We ran vdW-DF3-opt1 on MgCuP in P-62m and found that its atomic volume is 14.5 A^3/atom.
When Zr2NbVN4 in #25 is calculated with PET-OMat-S (machine-learned potential), the atomic volume is 11.0 A^3/atom.
Experimentally, FeAs2 (Pnnm) at ambient pressure has a volume of 15.24 Å³/atom (diffraction). When FeAs2 in Pnnm (at 8 GPa) is calculated with PBEsol, the atomic volume is 14.1 A^3/atom.
We ran LDA on Ti4AsPS4 in #10 and found that its atomic volume is 16.8 A^3/atom.
When Ag6In in #12 is calculated with PET-OMAD-S (machine-learned potential), the atomic volume is 17.2 A^3/atom.
Experiment gives TaIr3 (Pm-3m) at ambient pressure a volume of 14.67 Å³/atom (diffraction). When L12 TaIr3 in Pm-3m (at 8 GPa) is calculated with PET-MAD-S 1.6 (machine-learned potential), the atomic volume is 14.5 A^3/atom.
When Pb4SnSSe4 in #160 is calculated with revPBE0, the atomic volume is 29.0 A^3/atom.
As measured, PbHfO3 (Pbam) has a volume of 14.10 Å³/atom (100 K, diffraction). We ran HSE06 on PbHfO3 in #12 and found that its atomic volume is 15.3 A^3/atom.
As measured, unstrained Al2Se3 (Cc) has a volume of 24.63 Å³/atom (diffraction). When Al2Se3 in #9 (-1% biaxial strain in the (001) plane) is calculated with HSE06, the atomic volume is 25.0 A^3/atom.
Measurements on BaZnSi (P63/mmc) find a volume of 26.90 Å³/atom (diffraction). We ran HSE12 on BaZnSi in P-6m2 and found that its atomic volume is 27.0 A^3/atom.
As measured, Sc2Ni2Sn (P4/mbm) has a volume of 17.00 Å³/atom (diffraction). When Sc2Ni2Sn in #65 is calculated with PET-OMat-S (machine-learned potential), the atomic volume is 17.5 A^3/atom.
Measurements on BP (F-43m) at ambient pressure find a volume of 11.77 Å³/atom (diffraction). We ran HSE06 on BP in P63/mmc (at 2 GPa) and found that its atomic volume is 10.0 A^3/atom.
When half-Heusler LiMgSb in F-43m is calculated with PET-OMAD-S (machine-learned potential), the atomic volume is 23.9 A^3/atom.
When LaCuSb in #194 is calculated with rSCAN, the atomic volume is 24.8 A^3/atom.
We ran r²SCAN+D3(BJ) on Ba2LaO3F in #129 and found that its atomic volume is 20.5 A^3/atom.
We ran r2SCAN on AuGaSn in #216 and found that its atomic volume is 22.1 A^3/atom.
When Tl3VSe4 in #217 (+3% biaxial strain in the (111) plane) is calculated with r2SCAN, the atomic volume is 30.7 A^3/atom.
We ran r2SCAN on Rb2HOBr in #11 (+0.5% uniaxial strain along [001]) and found that its atomic volume is 26.5 A^3/atom.
We ran LDA on Cd2SSe in #115 and found that its atomic volume is 25.3 A^3/atom.
When CdB2GeO6 in #148 is calculated with PBEsol, the atomic volume is 9.7 A^3/atom.
When Ti4FeZn in #123 is calculated with HSE06, the atomic volume is 15.1 A^3/atom.
We ran PET-MAD-S 1.6 (machine-learned potential) on CsNaLiTaS4 in #82 and found that its atomic volume is 27.8 A^3/atom.
When Zn5S3Se2 in #8 is calculated with HSE06, the atomic volume is 21.2 A^3/atom.
In experiments on Sr2RuH6 (Fm-3m), the volume is 12.19 Å³/atom (diffraction). We ran PET-MAD-S 1.6+D3(BJ) (machine-learned potential) on Sr2RuH6 in #225 and found that its atomic volume is 11.9 A^3/atom.
When Ti2SiGe in #47 is calculated with r2SCAN, the atomic volume is 15.2 A^3/atom.
When BaAg2Br8 in I422 is calculated with r2SCAN (remark: doubtful: it relaxed to a cell whose proportions differ from the given one's by over 8%), the atomic volume is 33.8 A^3/atom.
We ran MACE-MPA-0 (machine-learned potential) on Ga4AlBN6 in #146 (+2% uniaxial strain along [0001]) and found that its atomic volume is 10.5 A^3/atom.
We ran r²SCAN+D3(BJ) on CdSbO2F in P21/m (+1% biaxial strain in the (100) plane) and found that its atomic volume is 15.4 A^3/atom.
When LiYS2 in #166 is calculated with r2SCAN, the atomic volume is 20.3 A^3/atom.
Experiment gives unstrained Ta3Au (Pm-3n) a volume of 17.78 Å³/atom (diffraction). We ran MACE-MPA-0 (machine-learned potential) on A15 Ta3Au (+0.5% uniaxial strain along [001]) and found that its atomic volume is 17.4 A^3/atom.
We ran LDA on K2H2S in C2/c and found that its atomic volume is 18.5 A^3/atom.
When MgCd3Hg2Se2Te4 in #1 is calculated with r2SCAN, the atomic volume is 32.7 A^3/atom.